Calculated properties

| compound | symmetry | system | theory | remark | volume [Å^3/atom] | experimental value |
|---|---|---|---|---|---|---|
| InGa2AlP4 | P-42m | +1% biaxial strain in the (001) plane | MS2 | - | 22.0 | - |
| InGa2B2P5 | Cm, no. 8 | - | r2SCAN | - | 17.4 | - |
| RbAuF4 | Immm | - | PBEsol | - | 17.4 | RbAuF4 (I4/mcm): volume = 18.86 Å³/atom (diffraction) |
| Zn2AgMg | Cmmm, no. 65 | - | r2SCAN+D4 | - | 16.2 | - |
| BiCa4TeSBr | I-4m2, no. 119 | - | PBEsol | - | 28.7 | - |
| Al2InScN4 | C2/m, no. 12 | -0.8% equibiaxial strain in (100) | PBEsol | - | 10.0 | - |
| Co3Si | Pm-3m | -0.75% biaxial strain in the (111) plane | HSE06 | - | 11.4 | - |
| SnSe2 | I-42d, no. 122 | - | PBEsol | doubtful: it relaxed to a cell whose proportions differ from the given one's by over 8% | 30.2 | SnSe2 (P-3m1): volume = 25.74 Å³/atom (diffraction) |
| MgYPdRh | F-43m | - | r2SCAN | - | 18.1 | - |
| Mg4CsSb3 | P4/mmm, no. 123 | - | PBEsol | - | 31.2 | - |
| GaAl2Sb3 | P3m1 | at 4 GPa | LDA | - | 26.4 | - |
| LuYO3 | R32, no. 155 | - | r2SCAN | - | 14.1 | - |
| AuCuRh8 | P4/m, no. 83 | - | r2SCAN | - | 13.9 | - |
| ZrHf2Y3P6 | C2/m, no. 12 | - | PBEsol | - | 19.5 | - |
| Ca3LaPd2Zn4 | C2 | - | SG4 | - | 21.6 | - |
| SbSeCl | C2/m, no. 12 | +2% equibiaxial strain in (100) | r2SCAN+rVV10 | - | 28.1 | - |
| Ti3Fe3Ir3In2Ga | Imm2 | - | r2SCAN+rVV10 | - | 14.1 | - |
| IrAgLi2Cl6 | P-3m1, no. 164 | - | PBEsol | - | 27.8 | - |
| PbS2 | I4/mcm, no. 140 | - | LDA | - | 22.3 | - |
| PbNaSb | F-43m, no. 216 | - | PBEsol | - | 33.6 | - |
| CoLaBaO4 | I4mm, no. 107 | - | r2SCAN | - | 14.2 | - |
| ordered Sn0.125Ge0.75Si0.125 | P3m1, no. 156 | - | N12 | - | 23.7 | - |
| SrPtCuZn | R3m | +0.8% uniaxial strain along [1-100] | r2SCAN | - | 21.5 | - |
| GaCuBa | P-6m2, no. 187 | - | HISS | - | 27.4 | - |
| Ti3S2Se4 | P3m1, no. 156 | +0.5% equibiaxial strain in (0001) | LDA | - | 19.2 | - |
| Sr2MnTeO6 | Fm-3m | - | HSE06 | not the ground state | 13.0 | - |
| YLiSTe | P3m1, no. 156 | - | MACE-MPA-0 (machine-learned potential) | - | 27.4 | - |
| LaNi2P2 | I4/mmm | -1% biaxial strain in the (001) plane | PET-MAD-S 1.6 (machine-learned potential) | - | 15.7 | unstrained LaNi2P2 (I4/mmm): volume = 15.47 Å³/atom (diffraction) |
| Mg2C3 | C2/m, no. 12 | -1.5% equibiaxial strain in (100) | PET-MAD-S 1.6 (machine-learned potential) | - | 10.7 | - |
| SbSeH | P-1, no. 2 | - | r2SCAN+rVV10 | - | 22.0 | - |
| Zr4Ta4AgAu3 | I4mm | - | HSE06 | - | 19.2 | - |
| ZnIrLa | P-6m2, no. 187 | uniaxial [1-100] strain of +1.6% | r2SCAN | - | 22.0 | - |